First-principles data

Experimentally, O6Sb2Sr (P-31m) has a band gap of 5.0 eV (powder, optical). We ran r²SCANh on PbSb2O6-type O₆Sb₂Sr (space group P3̄1m, No. 162) and found that its calculated band gap is 4.7 eV.